Simulation summary

compound & symmetry & case & functional & remark & result & experiment \\
\hline
PtCu3 & Pm-3m & Au substituting for Pt, 1 in 8 & AM05 & - & density of states within about 0.4 eV of the Fermi level 0.396 states/eV per atom & - \\
L12 Fe$_3$Ge & - & - & LDA & - & density of states within about 0.4 eV of the Fermi level 0.885 states/eV per atom; spin polarisation near the Fermi level -37.13 %; largest spin moment on one atom 2.427 μB & ordered moment = 2.2 μB (for Fe, by magnetisation measurements) \\
orthorhombic SrMg$_5$In$_2$ & Immm & aluminum-on-indium substitution (Al$_{In}$), 1 in 6 & PBEsol & - & density of states within about 0.4 eV of the Fermi level 0.393 states/eV per atom & - \\
Ir2PtNiAl4 & P4mm & Ru substituting for Ir (8-fold site), 1 in 8 & r2SCAN+rVV10 & - & density of states within about 0.4 eV of the Fermi level 0.290 states/eV per atom & - \\
tetragonal MgLaPt & P4/nmm & cadmium-on-magnesium substitution (Cd$_{Mg}$), 1 in 8 & PBEsol & - & density of states within about 0.4 eV of the Fermi level 0.643 states/eV per atom & - \\
trigonal Ag$_5$Ge$_2$O$_6$ & P-31m & neutral silver-site vacancy (V$_{Ag}$) (10-fold site), 39-atom cell & r2SCAN+D3(BJ)-ATM & - & density of states within about 0.4 eV of the Fermi level 0.124 states/eV per atom & - \\
tetragonal Y$_2$Au$_3$Zn$_4$Al & P-4m2 & silver-on-zinc substitution (Ag$_{Zn}$) (site 3 of 3), 1 in 16 & PBEsol & - & density of states within about 0.4 eV of the Fermi level 0.466 states/eV per atom & - \\
hexagonal Ni$_3$Sn & - & - & vdW-DF3-opt1 & doubtful: the average over energy may be far from the value at the Fermi level itself, and can even change the other way & density of states within about 0.4 eV of the Fermi level 0.825 states/eV per atom & - \\
cubic Sc$_6$Al$_2$CO & Fm-3m & neutral native aluminum interstitial (Al$_{i}$), 30-atom cell & PBEsol & - & density of states within about 0.4 eV of the Fermi level 0.524 states/eV per atom & - \\
monoclinic Sr$_5$Ca$_2$ & C2/m & - & PBEsol & - & density of states within about 0.4 eV of the Fermi level 1.328 states/eV per atom & - \\
Ta2W3S5Se5 & Cm & - & optB86b-vdW & - & density of states within about 0.4 eV of the Fermi level 0.258 states/eV per atom & - \\
orthorhombic Au$_5$Cu$_6$Zn & Immm & mercury-on-gold substitution (Hg$_{Au}$) (site 2 of 3), 1 in 15 & EV93 & - & density of states within about 0.4 eV of the Fermi level 0.295 states/eV per atom & - \\